Formula, Space group, Case, Method, Remark, Result, measured
wurtzite AlN, "P63mc, No. 186", +1.6% biaxial strain in the (11-20) plane, DFT-PBEsol, -, lattice parameter a 3.144 Å; lattice constant c 5.063 Å; crystal density 3.181 g/cm3; mean nearest-neighbour (NN) spacing 1.901 Å; d_min(Al–first shell) 1.901 Å; distance from aluminum to the furthest atom in its first coordination sphere 1.922 Å, "unstrained AlN (P63mc): density = 3.3 g/cm³ (ceramic, AlN > 97%); unstrained AlN (cph, P63mc): a = 3.11, c = 4.965 Å"
YScInN3, P3m1, -1% uniaxial strain along [0001], DFT (LDA), -, CBM effective mass 0.47 m₀, -
BaPbSi2O6, Amm2, -, SevenNet-0 (machine-learned potential), doubtful: it relaxed to a cell whose proportions differ from the given one's by over 8%, average volume per atom 15.2 Å³/atom, "BaPbSi2O6 (Cmcm): volume = 15.51 Å³/atom (296 K, diffraction)"
GeSi2, P3m1, "-2.4% biaxial strain in the (11-20) plane, other dimensions held", DFT-PBEsol, -, mean nearest-neighbour (NN) spacing 2.328 Å; d_min(Si–first shell) 2.306 Å; distance from silicon to the furthest atom in its first coordination sphere 2.359 Å, -
cubic BaTiO3, -, "+3% biaxial strain in the (001) plane, other dimensions held", PBEsol+U, doubtful, harmonic average of the effective mass of holes over crystal directions 1.148 m₀, -
In2GaAlO6, "R3, No. 146", -, DFT (LDA), -, calculated Eg^dir 2.530 eV, -
Sb2SeTe2, -, "sheet, +1.5% uniaxial strain along a shortest lattice vector", r2SCAN+D3(BJ), -, calculated band gap 0.88 eV, -
antifluorite Li2O, -, at 3 GPa, DFT (r2SCAN), -, average volume per atom 7.7 Å³/atom, Li2O (Fm-3m) at ambient pressure: volume = 8.23 Å³/atom (diffraction)
Ti2PtPdSi4, Pm, -, DFT-PBE, -, electronic density of states near the Fermi level (within about 0.2 eV) 0.440 states/eV per atom, -
TiSiC2, "R3m, No. 160", -, DFT (r2SCAN), -, lowest optical phonon frequency at Γ (imaginary shown as negative) 180.5 cm-1; one-third of the trace of the high-frequency dielectric tensor 11.58; static refractive index n(0) averaged over directions 3.404, -
α-cristobalite SiO2, -, +6.75% shear strain between [001] and [100], non-SCC DFTB (tight binding), -, strain energy 13.21 meV/atom; stress in shear 4.445 GPa, -
BaPbF4, R-3m, -, DFT-PBE, -, bulk modulus B 60 GPa, -
Zn3HgS2Se2, "Pmm2, No. 25", on the lattice of Cd3HgS2Se2, DFT (r2SCAN), -, calculated band gap 0.54 eV, -
CuBr2, -, sheet, DFT-PBEsol, -, mean nearest-neighbour (NN) spacing 2.537 Å; out-of-plane distance between the outermost atoms 2.873 Å; lattice parameter a 3.622 Å; average distance from the Cu site to its 6 nearest neighbors 2.537 Å, -
wurtzite InAs, "P63mc, No. 186", -, DFT (LDA), -, lowest optical phonon frequency at Γ (imaginary shown as negative) 37.42 cm-1, -
Na2ZnSiO4, "C2221, No. 20", -, DFT-PBEsol, -, calculated band gap 3.16 eV, -
Cu2ScGaO4, "P-31m, No. 162", -, WC, doubtful: it includes the strain energy of another functional's geometry, energy relative to the ordered P-3m1 structure 9.571 meV/atom, -
PbTiO3, P4mm, -, DFT (LDA), without LO-TO splitting, top zone-centre optical mode 615 cm-1, "highest zone-centre phonon = 626.8 cm⁻¹ (tetragonal perovskite, ceramic, 300 K, unpolarised Raman)"
Er14CrSn2As12, "R3, No. 146", -, DFT-PBE, -, lattice parameter a 12.20 Å; lattice constant c 15.79 Å, -
GaS, P-6m2, -, PBE+D3(BJ), -, calculated Eg^dir 1.631 eV, "GaS (P63/mmc): smallest direct gap = 2.83 eV (single crystal, 298 K, E0 reflection peak at zone centre, possibly excitonic, same for both polarizations)"
HgCoO2, "Pna21, No. 33", -, DFT (r2SCAN), -, net magnetization 0.00 μB/atom, -
HgCdSeTe, "R3m, No. 160", -, DFT-PBE, -, enthalpy of formation -0.36 eV atom⁻¹, -
bcc W, -, -, r2SCAN+rVV10, -, electronic density of states near the Fermi level (within about 0.2 eV) 0.387 states/eV per atom; average electron speed at the Fermi level 8.771 10⁵ m/s; direction-averaged ωp 7.686 eV; (ρλ)_avg over directions 8.601 10⁻¹⁶ Ω m², "plasma energy = 6.2 eV (295 K, Drude fit); W (Im-3m): product of resistivity and mean free path = 10.1 10⁻¹⁶ Ω m² (film, by Fuchs' model, Fuchs-Sondheimer fit of resistivity against thickness)"
Mg2TiSn3O10, Cm, +2.25% biaxial strain in the (001) plane, rigid-ion Morse (force field), -, average volume per atom 13.0 Å³/atom, -